With PBE, we obtain for Al2GeO7Si(010) [Cm, monoclinic] (3.9 Å film) an electron affinity (EA) of 4.51 eV. Calculations on a (001) film of FeS2 (iron disulfide) (about 8 Å thick, with Se for the outermost S) with LDA yield an electron affinity (EA) of 4.68 eV. With HSE06, we obtain for GeSnTe2(11-20) [C2/m, monoclinic] (8.6 Å film) an electron affinity (EA) of 3.89 eV. With HSE03, we obtain for C2HfSi(11-20) [P3m1, trigonal] (6.7 Å film) an electron affinity (EA) of 2.63 eV. With r2SCAN, we obtain for rock salt strontium telluride(001) (13.4 Å film) an electron affinity (EA) of 2.44 eV. In experiments on SrTe (Fm-3m), the electron affinity is 2.4 eV (temperature dependence of conductivity and thermionic emission). With HSE06@PBE, we obtain for SSeZn2(11-20) [P3m1, trigonal] (7.8 Å film) an electron affinity (EA) of 3.22 eV. With LDA, we obtain for the (11-20) surface of In2AlSb3 [P3m1] (6.8 Å film) an electron affinity (EA) of 4.57 eV. Calculations on a sheet of Br3ClF2V2 with WC (remark: doubtful) yield an electron affinity (EA) of 5.72 eV. With rev-vdW-DF2, we obtain for a sheet of brucite (H2MgO2) (2 layers) an electron affinity (EA) of 1.53 eV. With LDA, we obtain for orthorhombic tin monosulfide(010) [Pnma, orthorhombic] (4.0 Å film) an electron affinity (EA) of 4.16 eV. Experimentally, SnS (Pnma) has an electron affinity of 3.65 eV (single crystal, 300 K, XPS and IPES). Calculations on the (010) surface of Cd2Hg3Se2Te3 [Cm] (4.6 Å film) with r2SCAN yield an electron affinity (EA) of 3.71 eV. Calculations on the (11-20) surface of Ga4AlSb5 [R3m] (8.8 Å film) with r2SCAN+D3(BJ) yield an electron affinity (EA) of 3.99 eV.